First-principles data

formula; symmetry; case; functional; remark; result; measured
cubic SrF2; #225; -1.6% biaxial strain in the (110) plane; PBE+D3(BJ); -; volume per atom 15.9 Å3/atom; unstrained SrF2 (Fm-3m): volume 15.54 Å³/atom (diffraction)
Si3Sn; #115; +1.6% biaxial strain in the (001) plane; HSE06@PBE; -; theoretical minimum vertical band gap 0.998 eV; -
Sn2SeTe; #123; -; LDA; doubtful: it includes the strain energy of another functional's geometry; formation energy from the elements -0.31 eV/atom; -
Zn2As2O7; #12; +1.5% biaxial strain in the (100) plane; PBE0@PBE; -; theoretical bandgap energy 4.37 eV; -
Ga2PAs; #8; +1.5% uniaxial strain along [100]; GGA-PBEsol; -; theoretical bandgap energy 0.91 eV; unstrained Ga2PAs (alloy, F-43m): band gap 2.0 eV (300 K)
barium aluminum tantalum oxide (Ba2AlTaO6); #123; -; SevenNet-l3i5+D3(BJ) (machine-learned potential); -; minimum optical phonon frequency ω_min at the Γ point (imaginary modes negative) 97.69 cm^-1; -
Pt4Se5Te3; #156; -; PBE+D3(BJ); -; formation energy from the elements -0.36 eV/atom; -
GaSb-I; -; -; CHGNet 0.3.0+D3(BJ) (machine-learned potential); without LO-TO splitting; highest optical phonon frequency at Γ 122 cm^-1; highest zone-centre phonon 226 cm⁻¹ (by Raman scattering, on a bulk sample)
ScBN2; P3m1; -; GGA-PBEsol; without LO-TO splitting; highest optical phonon frequency at Γ 1067 cm^-1; -
tetragonal Ruddlesden-Popper Sr3Hf2O7; #139; at 6 GPa; r²SCAN; -; relative volume change -3.640 %; -
ZnI2; R-3m; on the lattice of NiI2; rev-vdW-DF2; -; theoretical bandgap energy 1.15 eV; unstrained ZnI2 (I41/acd): band gap 4.75 eV
fluorite-type PtGa2; #225; -0.8% biaxial strain in the (001) plane; SevenNet-0 (machine-learned potential); -; minimum optical phonon frequency ω_min at the Γ point (imaginary modes negative) 131.3 cm^-1; -
TaW3Mo2 intermetallic; #8; -2% uniaxial strain along [010]; GGA-PBEsol; -; volume per atom 15.7 Å3/atom; -
MgGeN2; #187; -; GGA-PBE; -; volume per atom 11.3 Å3/atom; -
GeSi5; #51; at 4.5 GPa; SevenNet-0 (machine-learned potential); without LO-TO splitting; highest optical phonon frequency at Γ 419 cm^-1; -
Al4PAs3; #8; -1.5% biaxial strain in the (001) plane; GGA-PBEsol; -; volume per atom 21.9 Å3/atom; -
PdAu2In3 intermetallic; #160; -; PET-MAD-S 1.6 (machine-learned potential); -; formation energy from the elements -0.25 eV/atom; -
strontium bismuth niobium oxide (Sr2BiNbO6); #25; -; revTPSS; -; theoretical minimum vertical band gap 2.123 eV; -
AgInPCl; P-6m2; at 2 GPa; rVV10; -; "D(E) averaged from about 0.2 eV below to about 0.2 eV above EF 0.503 states/eV per atom; avg. Fermi velocity vF 5.424 10⁵ m/s"; -
tantalum manganese aluminum arsenide (TaMn6Al3As3); #187; -3.6% biaxial strain in the (0001) plane; WC; -; net magnetic moment μ 0.83 Bohr magnetons per atom; -
gallium aluminum nitride (GaAlN2); #160; +3% biaxial strain in the (11-20) plane; r²SCAN; -; theoretical minimum vertical band gap 2.638 eV; -
zirconium tungsten carbide (ZrWC2); #25; -3% uniaxial strain along [001], other dimensions held; r²SCAN; -; "mean nearest-neighbour (NN) spacing 2.207 angstrom; min. Zr–1NN distance 2.317 angstrom; maximum first-shell bond length around zirconium 2.400 angstrom"; -
gallium aluminum arsenide (GaAlAs2); #21; -; GGA-PBE; -; volume per atom 23.7 Å3/atom; -
hafnium titanium nitride (HfTi6N7); #12; -2.4% uniaxial strain along [001], other dimensions held; SevenNet-0 (machine-learned potential); -; "elastic strain energy 7.129 meV per atom; uniaxial stress σ (positive in tension) -9.701 GPa"; -
Bi4O4TeSe; Cmmm; -; GGA-PBEsol; -; volume per atom 19.1 Å3/atom; -
Ti2CN; #166; at 5 GPa; r²SCAN+rVV10; -; "D(E) averaged from about 0.2 eV below to about 0.2 eV above EF 0.311 states/eV per atom; avg. Fermi velocity vF 6.384 10⁵ m/s"; -
Li2SiWO6; #83; -; GGA-PBEsol; doubtful; harmonic mean of the directional hole effective masses 2.303 m0; -
Pb7C3Ge4; #160; -; PET-MAD-S 1.6 (machine-learned potential); -; "elastic modulus C44 22.00 GPa; Poisson's ratio (Voigt–Reuss–Hill average) 0.308; polycrystalline longitudinal elastic wave velocity vl 3.269 km s⁻¹; polycrystalline shear wave velocity 1.720 km s⁻¹; elastic Debye temperature θD 192.7 K"; -
yttrium aluminum nitride (YAlN2); #156; -2.4% biaxial strain in the (0001) plane, other dimensions held; r²SCAN; -; theoretical minimum vertical band gap 2.892 eV; -
YInGeSiO7; P1; +2% biaxial strain in the (001) plane, other dimensions held; HSE06@PBE; -; theoretical bandgap energy 4.51 eV; -
simple cubic Sb; -; at 6 GPa; PBE+D3(BJ); -; volume per atom 26.4 Å3/atom; Sb (Pm-3m) at ambient pressure: volume 31.55 Å³/atom (diffraction)
V6BC3; #38; on the lattice of Nb6BC3; r²SCAN; -; "mean nearest-neighbour (NN) spacing 2.147 angstrom; V-site bond distance averaged over the first neighbor shell 2.574 angstrom"; -